C32H30Si2 (P-1): calculated and measured properties

Volume: calculated: r2SCAN+rVV10 9.72 Å³/atom | measured: 10.18 Å³/atom (145 K, diffraction)